First-principles data

Se (space group No. 12), at 3 GPa by r²SCAN+D3(BJ) (remark: without LO-TO splitting) -> top optical phonon 388 cm⁻¹ [expt.: Se (P3221) at ambient pressure: highest zone-centre phonon 237 cm⁻¹ (Raman-active A1 mode)]
Cs2P2SO5 (space group No. 44) by GGA-PBEsol (remark: doubtful) -> hole mass (harmonic mean over directions) 2.408 m_e
Sc2In2Y3N7 (space group No. 160) by HSE -> calculated smallest direct gap 2.399 eV, hole mass (harmonic mean over directions) 0.599 m_e
GaAl5Sb5As (space group No. 8) by r²SCAN -> mean electron mass 0.23 electron masses
VHfWC3 (space group P-3m1) by HISS+SOC -> calculated band gap 0.00 eV
Hf2ZrS2Se4 (space group C2/m), -1% biaxial strain in the (001) plane by rVV10 -> energy relative to the unstrained cell 1.184 meV/atom, mean in-plane stress, positive in tension -0.778 GPa
NaZnCdGaO4 (space group No. 82) by GGA-PBEsol (remark: doubtful) -> static permittivity 8.8
NaSc2NbO6 (space group R3) by GGA-PBEsol -> energy of formation -3.05 eV per atom